According to DFT-r2SCAN, Ba4Se3 (space group R-3m) has an average volume per atom of 42.1 Å³/atom.
At the MACE-MPA-0 (machine-learned potential) level, Ge2SnSiO8 (space group Pmmm) (+2% uniaxial strain along [001]) shows an average volume per atom of 10.2 Å³/atom.
At the r²SCAN+rVV10 level, WMoRe2Te8 (space group Imm2) shows an average volume per atom of 26.2 Å³/atom.
According to rev-vdW-DF2, CdN3 (space group P21/c) (at a pressure of 8 GPa) has an average volume per atom of 12.8 Å³/atom.
According to DFT-PBEsol, RuMnTa4 (space group Pmmn) has an average volume per atom of 15.7 Å³/atom.
At the AM05 level, Cd4ZnSeTe4 (space group I-4m2) shows an average volume per atom of 31.7 Å³/atom.
According to DFT-PBEsol, BaLi2SiSTeSe2 (space group Cm) has an average volume per atom of 25.1 Å³/atom.
At the DFT-r2SCAN level, BiIn2Sb (space group P-4m2) shows an average volume per atom of 36.9 Å³/atom.
As measured, unstrained ZnS (4-layer polytype, P63mc) has a volume of 19.81 Å³/atom (diffraction). At the DFT-PBEsol level, 4H-ZnS (uniaxially strained by +1% along [0001]) shows an average volume per atom of 19.3 Å³/atom.
According to rev-vdW-DF2, Ba2FeZnN (space group P4/mmm) (remark: not the ground state; doubtful) has an average volume per atom of 23.4 Å³/atom.
At the DFT-r2SCAN level, Rh2YP2 (space group P4/nmm) (uniaxially strained by +2% along [001]) shows an average volume per atom of 16.0 Å³/atom.
At the PET-OMat-S+D3(BJ) (machine-learned potential) level, CsK2RhO2 (space group I4/mmm) (+1% biaxial strain in the (001) plane) shows an average volume per atom of 23.7 Å³/atom.
According to PET-OMat-S (machine-learned potential), Mo3Ti5 (space group P4/mmm) has an average volume per atom of 16.4 Å³/atom.
At the DFT (LDA) level, Al4ZrTa (space group F-43m) shows an average volume per atom of 16.0 Å³/atom.
At the MS-B86bl level, VW (space group Cmmm) shows an average volume per atom of 14.6 Å³/atom.
According to DFT-r2SCAN, ZnSrBaP2 (space group Cmc21) has an average volume per atom of 27.0 Å³/atom.
According to r²SCAN+D3(BJ), ordered Cd0.375Hg0.625O (space group P1) (at a pressure of 8 GPa) has an average volume per atom of 13.6 Å³/atom.
At the DFT-PBEsol level, IrVSi (space group P-62m) shows an average volume per atom of 13.6 Å³/atom.
Measurements on TaGe2 (P6222) find a volume of 15.79 Å³/atom (diffraction). At the r²SCAN+rVV10 level, TaGe2 (space group P6222) shows an average volume per atom of 15.9 Å³/atom.
Experimentally, unstrained Ga5Mn2 (P4/mbm) has a volume of 15.19 Å³/atom (293 K, diffraction). At the MACE-MPA-0 (machine-learned potential) level, Ga5Mn2 (space group P4/mbm) (+2.4% biaxial strain parallel to (110)) shows an average volume per atom of 15.6 Å³/atom.
At the rev-vdW-DF2 level, BiIn5S9 (space group Cm) shows an average volume per atom of 23.3 Å³/atom.
At the DFT (LDA) level, Co5Ge (space group Cmmm) shows an average volume per atom of 10.4 Å³/atom.
According to rev-vdW-DF2, NbSn2Se6 (space group C2/m) (at 1 GPa) has an average volume per atom of 24.6 Å³/atom.
At the DFT-r2SCAN level, Pt6TiCa (space group P4/mmm) shows an average volume per atom of 15.9 Å³/atom.
According to PET-MAD-S 1.6+D3(BJ) (machine-learned potential), ordered Rb0.5K0.5ScS2 (space group P-6m2) has an average volume per atom of 23.2 Å³/atom.
At the r²SCAN+D3(BJ) level, SbS (space group P-3m1) (-1% biaxial strain parallel to (0001)) shows an average volume per atom of 25.5 Å³/atom.
At the DFT-r2SCAN level, Ru3YSi2 (space group P6/mmm) shows an average volume per atom of 16.0 Å³/atom.
At the WC level, InAl2 (space group P-3m1) (-3% biaxial strain in the (0001) plane) shows an average volume per atom of 19.1 Å³/atom.
At the SCAN+rVV10 level, In2Hf3 (space group R-3m) shows an average volume per atom of 21.0 Å³/atom.
According to SCAN, AlMn (space group Pm-3m) has an average volume per atom of 13.6 Å³/atom.
At the DFT-PBEsol level, SnLu3C (space group Pm-3m) shows an average volume per atom of 20.6 Å³/atom.
According to PET-OMat-S (machine-learned potential), PdCo2GeSi2 (space group P4/mmm) (at a pressure of 3 GPa) (remark: doubtful: it relaxed to a cell whose proportions differ from the given one's by over 8%) has an average volume per atom of 12.4 Å³/atom.